{"formula": "PtCu3", "sg": "Pm-3m", "xc": "r2SCAN+rVV10", "volume per atom [Å³ per atom]": 12.3}
{"formula": "C15 ScAl2", "sg": "Fd-3m", "xc": "vdW-DF-cx", "volume per atom [Å³ per atom]": 17.9}
{"formula": "hcp Cd", "sg": "P63/mmc", "xc": "optB86b-vdW, Reuss's bound, as under hydrostatic pressure", "compression modulus [GPa]": 46, "experimental value": "bulk modulus 46.7 GPa (298 K, isothermal)"}
{"formula": "AgNbO3", "sg": "Pbcm", "xc": "BLYP", "unit cell dimension a [Å]": 5.747, "b-axis lattice constant [Å]": 5.811, "cell length c [Å]": 15.777, "experimental value": "a = 5.547, b = 5.604, c = 15.642 Å (polycrystal, 295 K, on the paper's own axes)"}